With DFT (r2SCAN), we obtain for RhPd9Pt2 (space group P4/mmm) a cell volume per atom of 14.9 Å^3/atom.

Calculations on SrZn₃As₃ (space group P6₃/m, no. 176) with r²SCAN+rVV10 yield a plasma energy of 2.23 eV, a root-mean-square Fermi velocity of 3.54 ×10⁵ m/s, a product of electrical resistivity ρ and carrier mean free path λ of 36.0 ×10⁻¹⁶ Ω m², a minimum plasma frequency of 2.01 eV, a maximum plasma frequency of 2.63 eV and a ρ × λ (best axis) of 25.2 ×10⁻¹⁶ Ω m².

Calculations on BaPtP₂O₇ (space group Pnma, no. 62) with DFT (r2SCAN) yield a distance between the nearest phosphorus and oxygen atoms of 1.48 Å, a distance between the nearest platinum and oxygen atoms of 2.03 Å and a distance between the nearest barium and oxygen atoms of 2.61 Å.

With r²SCAN+rVV10, we obtain for PrAuBi2 (space group P4/nmm) a cell volume per atom of 27.1 Å^3/atom.

With hybrid DFT (HSE06), we obtain for CsYCoSe₃ (space group Cmcm, no. 63) a calculated band-gap energy of 2.22 eV.

With r²SCAN+rVV10, we obtain for BeAsBr (space group Cmcm) a CBM effective mass of 0.27 m_e.

Calculations on ScNiBN (space group P4/nmm, no. 129) with DFT (r2SCAN) yield a mean ε2 over 800–2500 nm (interband only, no Drude term) of 10.

Calculations on CsPu(AsO4)2 (space group P-3) with r²SCAN+U yield a magnetisation μ0M of 0.16 T.

With DFT (r2SCAN), we obtain for L12 ZrRh3 (space group Pm-3m) a cell volume per atom of 15.2 Å^3/atom. Measurements on it find a volume of 14.68 Å³/atom (diffraction).

Calculations on ordered Mg₀.₅Zn₁.₅Au (space group Immm, no. 71) with DFT (r2SCAN) yield a density of states at the Fermi level of 0.29 per eV per atom.

With r²SCAN+SOC, we obtain for K2SnCl2F4 (space group I4/mmm) a spin-orbit-induced spin splitting in the valence band of 0.00 meV, a k-linear spin-splitting coefficient of the valence band of 0.00 eV Å, a spin-splitting energy ΔE (CB) of 0.00 meV and a coefficient α of the linear-in-k spin splitting in the conduction band of 0.00 eV Å.

Calculations on Pr2MgIrO6 (space group P21/c) with DFT (r2SCAN) (remark: 4f levels left out) yield an E_hull of 0.0 meV atom⁻¹, a density of 8.02 g cm⁻³ and a net non-4f magnetic moment of 1 μB per formula unit.

Calculations on MoNi₉In₂ (space group P4/mmm, no. 123) with DFT (r2SCAN) yield an imaginary part of the interband dielectric function at 0.5 eV of 65, an imaginary part of the interband dielectric function at 0.75 eV of 75, an imaginary part of the interband dielectric function at 1 eV of 87, an imaginary part of the interband dielectric function at 1.25 eV of 64, an imaginary part of the interband dielectric function at 1.5 eV of 43 and an imaginary part of the interband dielectric function at 2 eV of 28.

With DFT (r2SCAN), we obtain for CaCu₅ (space group P6/mmm, no. 191) a bare Drude plasma energy of 6.53 eV, a minimum principal-axis bare plasma energy ħω_p,min of 5.53 eV, a lowest plasmon energy ħω_pl of 7.73 eV, a plasmonic quality factor −ε1/ε2 at 633 nm of 0.90, a solar absorptance of an opaque sample of 27 % and a daylight transmittance of a 10 nm film of 37 %.

With DFT (r2SCAN), we obtain for La₃Ni₇Au₂ (space group R3̄m, no. 166) a reflectance at 450 nm of 53 %, a reflectance at 550 nm of 54 %, a reflectance at 633 nm of 58 % and a reflectance at 650 nm of 58 %.

Calculations on the 119Sn Mössbauer spectrum of Sc₃NiAl₃Sn₂ (space group P6̄2m, no. 189) with DFT (r2SCAN) yield a Sn isomer shift relative to CaSnO₃ or SnO₂ of 1.74 mm/s, a QS(Sn) of 0.94 mm/s, a main component Vzz of the EFG tensor at Sn of -11.3 ×10²¹ V/m² and an EFG asymmetry (Sn) of 0.00.